| formula | symmetry | case | experiment | method | remark | result |
|---|---|---|---|---|---|---|
| tetragonal Sr3HfTiO7 | I4mm | - | - | SevenNet-l3i5+D3(BJ) (machine-learned potential) | - | formation enthalpy -3.3 eV per atom |
| trigonal ordered Sn0.5Ge0.5O2 | P-3m1 | biaxially strained by +1% in the (0001) plane | - | LDA | - | calculated bandgap 1.9 eV |
| rhombohedral ordered SnSi1.5Ge0.5C2 | R3m | at a pressure of 6 GPa | - | rev-vdW-DF2 | - | a-axis length 3.143 Å; unit cell dimension c 48.93 Å; mass per unit volume 5.263 g cm⁻³; average nearest-neighbor distance 2.000 Å; minimum distance from Sn to its nearest neighbors 2.060 Å; longest center-to-vertex distance in the Sn coordination polyhedron 2.251 Å |
| rock-salt yttrium arsenide | - | fixed YP cell | - | PBEsol | - | D(E) averaged from about 0.2 eV below to about 0.2 eV above EF 0.120 states/eV per atom; Voigt–Reuss–Hill shear modulus 62.97 GPa; Young's modulus (Voigt–Reuss–Hill average) 159.0 GPa; elastic constant C11 275.6 GPa; elastic constant C12 29.65 GPa; elastic constant C44 38.82 GPa |
| Tb3Al | Pm-3m | -1% uniaxial strain along [111] | - | rSCAN | - | net magnetization 4.9 μB/atom |
| HfZrNbN3 | P3m1 | +2.4% biaxial strain in the (0001) plane | - | PBEsol | - | D(E) averaged from about 0.2 eV below to about 0.2 eV above EF 0.348 states/eV per atom; total energy per atom referenced to zero strain 17.89 meV per atom; half-trace of the in-plane stress tensor (compression negative) 10.44 GPa |
| trigonal Ti2W3CN4 | P3m1 | biaxially strained by -1.5% in the (0001) plane | - | PBEsol | - | D(E) averaged from about 0.2 eV below to about 0.2 eV above EF 0.381 states/eV per atom; total energy per atom referenced to zero strain 11.81 meV per atom; half-trace of the in-plane stress tensor (compression negative) -12.75 GPa |
| orthorhombic Tb3Co5Si | Imma | - | - | PBE | 4f levels left out | calculated E_CBM − E_VBM over the mesh k-points only (may exceed the true Eg, taken as 0 if below 0.1 eV) 0.00 eV |
| trigonal Zn2AsI | P3m1 | - | - | PBE+D3 | - | calculated bandgap 0.3 eV |
| orthorhombic TiTaO4 | Cmmm | - | - | PBE | - | net magnetization 0.1 μB/atom |
| tetragonal ordered Ca0.5Sr0.5TiO3 | P4/mmm | fixed CaSrSn2O6 cell | - | r²SCAN | - | average nearest-neighbor distance 2.180 Å; average of the 6 shortest interatomic distances from the Ti site 2.023 Å |
| rhombohedral BiSbSe3 | R3m | - | - | PBEsol+D3(BJ) | - | volume per atom 26 Å³/atom |
| HfGeO4 | Cmmm | +5.4% shear strain between [001] and [100] | - | BLYP | - | lowest optical-branch frequency at the BZ center (negative for an imaginary mode) 134.2 cm-1 |
| cubic potassium tantalate | Pm-3m | biaxially strained by +1.6% in the (111) plane | unstrained KTaO3 (Pm-3m): smallest direct gap = 4.35 eV (single crystal, spectroscopic ellipsometry) | PBE0 | - | calculated direct gap Eg,dir 4.701 eV |
| Ru5Ir | R32 | - | - | vdW-DF-C09 | - | lowest optical-branch frequency at the BZ center (negative for an imaginary mode) 161.3 cm-1 |
| α-gallium oxide | - | - | Ga2O3 (alpha (corundum, rhombohedral), R-3c): electron mass = 0.297 m_e (film, in the basal plane, infrared ellipsometry) | PBEsol | - | electron band mass 0.23 m_0 |
| AuAg2Br3 | Cmcm | - | - | SevenNet-0 (machine-learned potential) | doubtful: it relaxed to a cell whose proportions differ from the given one's by over 8% | volume per atom 26 Å³/atom |
| monoclinic Co3Ni4Ag | P2/m | - | - | optB88-vdW | - | net magnetization 0.9 μB/atom |
| tetragonal RuCuAl4 | I422 | - | - | PBE | - | D(E) averaged from about 0.2 eV below to about 0.2 eV above EF 0.510 states/eV per atom; Drude plasma energy ħω_p averaged over directions 5.695 eV; basal-plane Drude plasma energy ħω_p 6.290 eV; ωp ∥ c 4.263 eV; ⟨ρλ⟩ (orientational average) 9.781 10⁻¹⁶ Ω m²; resistivity–mean free path product in the basal plane 8.116 10⁻¹⁶ Ω m² |
| hexagonal WVS4 | P-6m2 | biaxially strained by -2% in the (0001) plane | - | PBE+D3(BJ) | - | D(E) averaged from about 0.2 eV below to about 0.2 eV above EF 0.345 states/eV per atom; degree of spin polarisation around EF -22.68 %; maximum spin magnetic moment on a single atom 0.584 Bohr magnetons; total energy per atom referenced to zero strain 11.96 meV per atom; half-trace of the in-plane stress tensor (compression negative) -5.636 GPa |
| δ-gallium selenide | - | +0.5% uniaxial strain parallel to [11-20] | GaSe (P63mc): hole mass = 1.17 m_e (film, 3 layers, in the basal plane, room-temperature ARPES) | rev-vdW-DF2 | - | hole effective mass (harmonic mean over directions) 0.184 m_0; total energy per atom referenced to zero strain 0.131 meV per atom; uniaxial normal stress (compression negative) 0.414 GPa |
| hexagonal MoReS4 | P-6m2 | - | - | r²SCAN | - | D(E) averaged from about 0.2 eV below to about 0.2 eV above EF 0.596 states/eV per atom |
| orthorhombic lithium iron phosphate | Pnma | (001) biaxial strain, ε∥ = -3%, ε⊥ = 0 | - | PBEsol | not the ground state; doubtful: the gap is so narrow that the bands may be crossed or inverted | calculated bandgap 0.1 eV |
| tetragonal SnH | P42/mmc | - | - | SCAN | - | D(E) averaged from about 0.2 eV below to about 0.2 eV above EF 0.279 states/eV per atom; average Fermi velocity 12.62 10⁵ m/s |